DFT results

Ca₂SrAsBr₃ in P4/mmm, #123; HSE06@PBE; calculated VBM–CBM gap: 2.34 eV
rock-salt HfN in Fm-3m, (001) surface, 11.3 Å film; DFT (PBE); calculated VBM–CBM gap: 0.00 eV [measured: bulk HfN (Fm-3m): band gap = 0 eV (a metal, no gap)]
Al₅PAs₃Sb in Cm, #8, (010) face, 4.1 Å thick film; HSE06@PBE; calculated VBM–CBM gap: 2.62 eV
Al₃Li, thin film exposing the (111) face, thickness: approx. 12 Å; r2SCAN+D4; calculated VBM–CBM gap: 0.00 eV
L10 FeNi in P4/mmm, #123, (101) face, 10.3 Å thick film; DFT-LDA; calculated VBM–CBM gap: 0.00 eV
Al, (110) film, about 7 Å thick, with Fe for the outermost Al; PW91; calculated VBM–CBM gap: 0.00 eV
Sr₃As₄ in Fdd2, #43, (010) face, 8.9 Å thick film; PBE+D3(BJ); calculated VBM–CBM gap: 0.68 eV
NiCoB in Fmmm, #69, (110) face, 3.6 Å thick film; DFT (PBE); calculated VBM–CBM gap: 0.00 eV
SnZrS₄ in P2/m, #10; DFT (r2SCAN); calculated VBM–CBM gap: 0.00 eV
zinc-blende CdSe, (110) face, 10.8 Å thick film; DFT (PBE); calculated VBM–CBM gap: 1.27 eV [measured: bulk CdSe (sphalerite, F-43m): band gap = 1.7 eV (300 K, direct)]
TiSiO4 in P2; hybrid DFT (HSE06); calculated VBM–CBM gap: 5.73 eV
Ag2AlGaAs2I2 in C2, (100) surface, 6.1 Å film; HSE06@PBE; calculated VBM–CBM gap: 1.80 eV
ordered GaSe₀.₅S₀.₅ in R3m, #160, two-dimensional structure, 2-layer-thick film; HSE06@PBE; calculated VBM–CBM gap: 2.47 eV
WVS4 in C2/m, sheet, 3 layers; r2SCAN+D3(BJ)-ATM; calculated VBM–CBM gap: 0.00 eV
Ni₄Pt₃ in C2/m, #12, (100) face, 5.3 Å thick film; DFT (PBE); calculated VBM–CBM gap: 0.00 eV
CrTi₃CN₃ in Cm, #8, (010) face, 4.5 Å thick film; DFT (PBEsol); calculated VBM–CBM gap: 0.00 eV